First-principles data

According to r2SCAN+rVV10, spinel MgSc2Te4 has a volume of 31.3 Å³/atom.
According to r2SCAN+U, Na3MoO4 (#13) has a volume of 11.8 Å³/atom.
At the r2SCANh level, Sr4TiSn5O16 (#8) shows a volume of 15.1 Å³/atom.
At the r2SCAN meta-GGA level, WMo (Cmmm) shows a volume of 15.8 Å³/atom.
According to r2SCAN meta-GGA, Nd2Ni12Ge8H (P3m1) (no spin) has a volume of 13.3 Å³/atom.
At the GGA-PBEsol level, SbO(PO4) (#15) shows a volume of 12.6 Å³/atom. As measured, it has a volume of 12.35 Å³/atom (diffraction).
At the r2SCAN+rVV10 level, CaTa2O6 (#200) shows a volume of 13.0 Å³/atom. In the lab, CaTa2O6 (Pnma) shows a volume of 12.41 Å³/atom (diffraction).
According to r2SCAN meta-GGA, CaNi2Zn3 (#191) has a volume of 15.4 Å³/atom.
At the r2SCAN+rVV10 level, Ag2CdSnTe3S (Cm) shows a volume of 30.7 Å³/atom.
According to r2SCAN+rVV10, NiIn15Sb8P8 (C2) has a volume of 28.9 Å³/atom.
At the r2SCAN meta-GGA level, L12 HfPt3 (#221) shows a volume of 16.1 Å³/atom. In experiments on HfPt3 (P63/mmc), the volume is 15.83 Å³/atom (diffraction).
According to optB86b-vdW, Ge3As2Se6 (#166) has a volume of 22.6 Å³/atom.